Volume: theory against experiment

NaBaP3O9 (P212121): experiment: 14.02 Å³/atom (diffraction) | calculated: r²SCANh 14.03 Å³/atom; DFT-PBE 14.81 Å³/atom; DFT (LDA) 13.3 Å³/atom; hybrid DFT (HSE06) 14.43 Å³/atom; revTPSS 14.5 Å³/atom; PBE0 14.41 Å³/atom; DFT-PBEsol 14.12 Å³/atom; SCAN 13.92 Å³/atom
MgAu2F8 (P21/c): experiment: 14.02 Å³/atom (diffraction) | calculated: r²SCAN+rVV10 13.31 Å³/atom; DFT (r2SCAN) 13.95 Å³/atom
Fe(SeO3)F (P21/c): experiment: 12.81 Å³/atom (293 K, diffraction) | calculated: PBE+U 13.46 Å³/atom; r²SCAN+U 12.93 Å³/atom
rock-salt TbN: experiment: 15.01 Å³/atom (diffraction) | calculated: DFT-PBE 14.78 Å³/atom; DFT (r2SCAN) 14.94 Å³/atom; hybrid DFT (HSE06) 14.9 Å³/atom; B3LYP 15.34 Å³/atom; DFT-PBEsol 14.62 Å³/atom; rev-vdW-DF2 14.86 Å³/atom; MS2 14.67 Å³/atom; r²SCAN+rVV10 14.81 Å³/atom
CsCN3O6 (P21/c): experiment: 14.37 Å³/atom (163 K, diffraction) | calculated: DFT (r2SCAN) 14.64 Å³/atom
Cs2ThCl6 (P-3m1): experiment: 33.68 Å³/atom (diffraction) | calculated: DFT (r2SCAN) 34.28 Å³/atom; DFT-PBE 36.55 Å³/atom; r²SCAN0 34.2 Å³/atom; r²SCAN+rVV10 32.67 Å³/atom
C6H16Cu2N2O12 (P-1): experiment: 9.22 Å³/atom (293 K, diffraction) | calculated: MACE-MPA-0+D3(BJ) (machine-learned potential) 9.607 Å³/atom; rVV10 9.197 Å³/atom; r²SCAN+rVV10 8.68 Å³/atom; HSE06+D3(BJ) 9.249 Å³/atom; rev-vdW-DF2 9.267 Å³/atom; r²SCAN+D3(BJ) 8.91 Å³/atom
ZnC4O4N6H10Cl2 (P21/c): experiment: 10.23 Å³/atom (diffraction) | calculated: r²SCAN+rVV10 9.93 Å³/atom; MACE-MPA-0 (machine-learned potential) 11.83 Å³/atom; HSE06+D3 10.19 Å³/atom; BEEF-vdW 11.13 Å³/atom; DFT (r2SCAN) 10.43 Å³/atom; DFT-PBEsol 10.53 Å³/atom
Ag6Mo2O7ClF3 (P3m1): experiment: 14.97 Å³/atom (diffraction) | calculated: DFT (r2SCAN) 14.92 Å³/atom
C6H18O8P2Zn (C2/c): experiment: 9.61 Å³/atom (120 K, diffraction) | calculated: r²SCAN+rVV10 9.05 Å³/atom
Ba3Ge4 (P42/mnm): experiment: 31.93 Å³/atom (diffraction) | calculated: DFT-PBEsol 29.73 Å³/atom
K2TiSi6O15 (Cc): experiment: 13.73 Å³/atom (diffraction) | calculated: DFT (r2SCAN) 13.81 Å³/atom
C4N5S3 (P21/c): experiment: 13.66 Å³/atom (293 K, diffraction) | calculated: r²SCAN+rVV10 13.18 Å³/atom
K2Cr2HAsO10 (P31): experiment: 15.62 Å³/atom (294 K, diffraction); 15.61 Å³/atom (296 K, diffraction) | calculated: r²SCAN+rVV10 14.94 Å³/atom
orthorhombic NaTaO3 (Pnma): experiment: 12.54 Å³/atom (diffraction) | calculated: PET-OMat-S (machine-learned potential) 12.13 Å³/atom; MACE-MPA-0 (machine-learned potential) 12.15 Å³/atom; DFT (r2SCAN) 11.7 Å³/atom; DFT-PBE 12.13 Å³/atom; hybrid DFT (HSE06) 11.75 Å³/atom; DFT-PBEsol 11.78 Å³/atom; MACE-MPA-0+D3(BJ) (machine-learned potential) 11.86 Å³/atom; PBE0 11.75 Å³/atom
ErPt2 (Fd-3m): experiment: 18.11 Å³/atom (diffraction) | calculated: BLYP 19.67 Å³/atom; PBE0 18.23 Å³/atom; DFT-PBEsol 17.96 Å³/atom; hybrid DFT (HSE06) 18.25 Å³/atom; RPBE 19.11 Å³/atom; DFT-PBE 18.71 Å³/atom; HSE06+D3 17.46 Å³/atom; DFT (r2SCAN) 18.29 Å³/atom